r²SCAN+D4 run on hexagonal SiSbAsO7 (P6_3, hexagonal) finished: electron band mass = 0.51 mₑ
LAK run on trigonal ReMo3S5Se3 (P3m1, trigonal), +1.6% (0001) biaxial strain, out-of-plane dimension fixed finished: largest local spin magnetic moment μ_spin = 1.007 μB
PET-MAD-S 1.6 (machine-learned potential) run on hexagonal Al3Nb2Sc2 (P6/mmm, hexagonal) finished: incompressibility = 104 GPa
DFT (PBEsol) run on PbCaHfZrO6 (F-43m) finished: volume = 14 Å³/atom
PBE+D3(BJ) run on trigonal MoWS3Te (P3m1, trigonal) (remark: without LO-TO splitting) finished: ω_max(Γ) = 452 1/cm
DFT (PBEsol) run on CoPd3Si4 (Pm) finished: calculated band-gap energy = 0.0 eV
DFT (PBEsol) run on orthorhombic Ta2O5 (Pmmn, orthorhombic) finished: calculated band-gap energy = 2.1 eV [experiment: Ta2O5 (Amm2): band gap 4.0 eV (powder, diffuse reflectance)]
HSE06@PBE run on In3Ga4AlS8 (P3m1), on the lattice of In3Ga4AlSe8 finished: calculated minimum direct energy gap = 1.272 eV
DFT (LDA) run on trigonal Ta2N (P-3m1, trigonal) (remark: without LO-TO splitting) finished: ω_max(Γ) = 586 1/cm
MEAM (force field) run on MnCoNi6 (P4/mmm) (remark: without LO-TO splitting) finished: ω_max(Γ) = 318 1/cm
DFT (r2SCAN) run on hexagonal MnTl6O4 (P6_3mc, hexagonal) finished: net spin moment = 0.5 μ_B/atom
rVV10 run on BiSbSeTe2, two-dimensional structure, strained +2% along both in-plane axes (remark: doubtful) finished: CBM depth below vacuum = 5.0 eV
hybrid DFT (HSE06) run on orthorhombic VTi2HfS8 (Pmmm, orthorhombic) finished: net spin moment = 0.1 μ_B/atom
PET-MAD-S 1.6 (machine-learned potential) run on Li3Au (Fm-3m) finished: volume = 15 Å³/atom [experiment: volume 15.64 Å³/atom (diffraction)]
LAK run on trigonal CSi3 (P3m1, trigonal) finished: ΔH_f = 0.3 eV atom⁻¹
revTPSS run on tetragonal NbScBa2O6 (P4/mmm, tetragonal), uniaxially strained by +1% along [110] finished: electron band mass = 0.42 mₑ
DFT (PBE) run on orthorhombic Ru2SrBaO6 (Amm2, orthorhombic), -1.5% (100) biaxial strain finished: volume = 13 Å³/atom
WC run on monoclinic SnIn3 (C2/m, monoclinic) (remark: doubtful) finished: electronic DOS g(E_F) = 0.433 states/eV per atom
RPBE run on hexagonal CoTiGe (P-62m, hexagonal), +1.5% (0001) biaxial strain finished: largest local spin magnetic moment μ_spin = 0.384 μB
HSE06@PBE run on trigonal Ga2InP3 (P3m1, trigonal), pressure: 8 GPa finished: calculated minimum direct energy gap = 2.100 eV
DFT (PBE) run on Hf3Mo3CN5 (P3m1), on the lattice of Ti3Mo3CN5 finished: average nearest-neighbor distance ⟨d_NN⟩ = 2.133 Å, ⟨d⟩ from the Hf site to its 6 NNs = 2.164 Å
SevenNet-0 (machine-learned potential) run on monoclinic ordered GeS0.5Se1.5 (C2, monoclinic), +1% (100) biaxial strain finished: E_strain = 0.219 meV atom⁻¹, average in-plane stress (tensile positive) = 0.123 GPa
DFT (PBEsol) run on In2AlP2As (P3m1) finished: volume = 25 Å³/atom
DFT (PBE) run on β′-AgZn (Pm-3m) finished: incompressibility = 96 GPa